DFT results

| Formula | Space group | Functional | Modulus of elasticity in shear [GPa] | Elastic modulus [GPa] | Poisson's ratio | Mass density [g/cm^3] | Bulk modulus of elasticity [GPa] | AU | experimental value |
|---|---|---|---|---|---|---|---|---|---|
| SnAu2S3 | Cmc21 | r²SCAN+rVV10 | 9.6 | 25.3 | 0.32 | 6.77 | 20.3 | 2.1 | - |
| AlRhFeHf | F-43m | r²SCAN | 116 | 285 | 0.23 | 10.5 | 176 | 0.00 | - |
| NaVH3BP2O10 | C2/c | r²SCAN+U | 42.2 | 104 | 0.23 | 2.92 | 60.2 | 0.94 | - |
| VO2 | Pnma | r²SCAN+U | 24.6 | 48.3 | -0.02 | 3.02 | 5.5 | 9.8 | VO2 (P21/c): density 4.65 g/cm³ (specific gravity); VO2 (monoclinic M1, P21/c): bulk modulus 194 GPa (single crystal, 300 K, single-crystal XRD equation of state) |
| Al2AuMg | Cmcm | r²SCAN | 43.4 | 113 | 0.30 | 6.37 | 95.6 | 0.76 | - |
| Al2Ni3Sc | P6/mmm | r²SCAN | 92.3 | 228 | 0.24 | 5.51 | 144 | 0.04 | - |
| Mg6ZrO8 | Fm-3m | r²SCAN | 97.7 | 237 | 0.21 | 3.84 | 137 | 0.43 | - |
| PtPdTi2 | Cmmm | r²SCAN | 78.9 | 208 | 0.32 | 10.7 | 187 | 0.92 | - |
| Al5FeSc | P4/mmm | r²SCAN | 74.3 | 178 | 0.20 | 3.43 | 97.4 | 0.17 | - |
| SrHAsO4·H2O | Pbca | r²SCAN | 25.4 | 66.3 | 0.30 | 3.64 | 55.3 | 0.38 | SrHAsO4(H2O) (phase not stated): density 3.606 g/cm³ (288 K) |
| Au3PtSc4 | Pmmm | r²SCAN | 42.0 | 113 | 0.35 | 10.6 | 124 | 0.46 | - |
| HfCu3Cs2F12 | R-3m | r²SCAN | 19.5 | 50.3 | 0.29 | 4.75 | 38.5 | 0.46 | - |
| InPt2Hf2Sb | I-42d | r²SCAN | 68.2 | 177 | 0.30 | 12.8 | 149 | 0.10 | - |
| BiInAu5 | P4/mmm | r²SCAN | 15.0 | 43.0 | 0.43 | 14.8 | 101 | 0.54 | - |
| tantalum dioxide | P21/c | r²SCAN | 95.5 | 254 | 0.33 | 10.1 | 251 | 0.33 | TaO2 (phase not stated): density 10 g/cm³ (tetragonal) |
| ZrScP | P-62m | r²SCAN | 87.2 | 213 | 0.22 | 5.08 | 127 | 0.14 | - |